formula	space group	case	theory	remark	result	experimental value
Hf2Zn2Ga	Cmmm	(100) surface plane, 10.5 Å thick layer	optB88-vdW	doubtful: it includes the strain energy of another functional's geometry	surface energy σ 1.88 J m⁻²	-
Sn5S8Se2	P-3m1	neutral S-on-Se antisite, 45-atom cell, from the pure elements	SCAN+rVV10	doubtful: it includes the strain energy of another functional's geometry	ΔEf -0.32 eV	-
TaVSi	P4/nmm	(100) surface, 8.8 Å film	r2SCAN	-	mean nearest-neighbor separation 2.518 angstrom; slab thickness d between the centres of the outermost atoms 7.314 angstrom; separation of the closest pair of atoms 2.466 angstrom	-
TiVRhGa	F-43m	-	r²SCAN+D3(BJ)-ATM	-	maximum spin magnetic moment on a single atom 2.414 μ_B	-
BaCaZn	C2/m	(010) surface plane, 6.7 Å thick layer	PET-OMAD-S (machine-learned potential)	-	surface energy σ 0.39 J m⁻²	-
Sc3CuZn3Si2	P-62m	(10-10) surface plane, 16.6 Å thick layer	r2SCAN	-	surface energy σ 1.73 J m⁻²	-
Cd2HgSeTe2	Cmc2_1	(010) surface plane, 7.8 Å thick layer	PBEsol+D3	-	CBM depth below vacuum 4.12 eV	-
ZrMnGe	-	(001)-oriented film, thickness: approx. 14 Å, indexing: ordered cell, substitution: Ta for outermost Zr	PBEsol	-	D(E) averaged from about 0.2 eV below to about 0.2 eV above EF 0.675 states/eV per atom; electron spin polarization in an energy window around EF 27.19 %; maximum spin magnetic moment on a single atom 0.268 μ_B	-
Ruddlesden-Popper Sr2TiO4	I4/mmm	-	BEEF-vdW	-	computed Eg 2.04 eV	band gap = 3.46 eV (K2MgF4-type layered perovskite, powder, diffuse reflectance spectroscopy)
Sr3AuIn3Ge2	P31m	neutral In-on-Ge antisite, 27-atom cell, from the pure elements	r2SCAN	doubtful: it includes the strain energy of another functional's geometry	ΔEf 0.69 eV	-
Ba4PtAg2	C2/m	(110) surface plane, 13.5 Å thick layer	PBEsol	-	surface energy σ 0.57 J m⁻²	-
ordered ZnS0.375Te0.625	Pm	neutral vacancy on the zinc sublattice (site 7 of 8), vs. pure elements, 32 atoms/cell	MACE-MPA-0+D3(BJ) (machine-learned potential)	-	ΔEf 2.05 eV	-
ordered InTe0.5Se0.5	R-3m	neutral vacancy on the indium sublattice, 28-atom host supercell	r2SCAN	-	D(E) averaged from about 0.4 eV below to about 0.4 eV above EF 0.395 states/eV per atom	-
FeAl6	Cmcm	aluminum-site gallium (site 2 of 3), sublattice concentration 1/24	BEEF-vdW	doubtful: it includes the strain energy of another functional's geometry	energy of substitution 0.24 eV	-
RuPdZnGa	F-43m	neutral Zn-on-Ga antisite, 32-atom cell, from the pure elements	SG4	doubtful: it includes the strain energy of another functional's geometry	ΔEf 0.79 eV	-
La3BiIn4O12	Pm	-	r2SCAN	-	harmonic mean of the directional hole effective masses 2.844 m_e; enthalpy of mixing ΔH_mix from the Pnma end members LaInO3 and BiInO3 2.291 meV per atom	-
ordered CaHf0.5Zr1.5Ir2	C222	-	r2SCAN	-	atomic volume 22.3 A^3/atom	-
IrGe	Pnma	(100) surface, 5.6 Å film	r2SCAN	-	surface energy σ 2.28 J m⁻²	-
InAlO3	R3	aluminum-site silicon (site 2 of 2), sublattice concentration 1/8	HSE06	-	computed largest gap near EF 3.899 eV; computed energy separation between the highest filled and lowest empty states 0.000 eV	-
RuFeIr4	Pmmm	(110) surface plane, 6.5 Å thick layer	PBEsol	-	computed Eg 0.00 eV	-
La4Ag3Cu	P4/mmm	(110) surface plane, 13.1 Å thick layer	PET-OMAD-S (machine-learned potential)	-	surface energy σ 0.71 J m⁻²	-
ScZrGa4	Imm2	-	r2SCAN	-	D(E) averaged from about 0.2 eV below to about 0.2 eV above EF 0.377 states/eV per atom	-
Ti3TaMn2	P4/mmm	-	PBEsol	-	c33 245.4 GPa; c44 28.83 GPa; polycrystalline Poisson's ratio ν (Hill average) 0.387; isotropic aggregate VP 5.292 km/s; polycrystalline transverse sound velocity 2.273 km/s; Debye temperature from elastic constants 316.1 K	-
HfNbTe4	P-3m1	neutral Nb vacancy, 24-atom cell	HSE06+D3(BJ)	-	D(E) averaged from about 0.4 eV below to about 0.4 eV above EF 0.360 states/eV per atom	-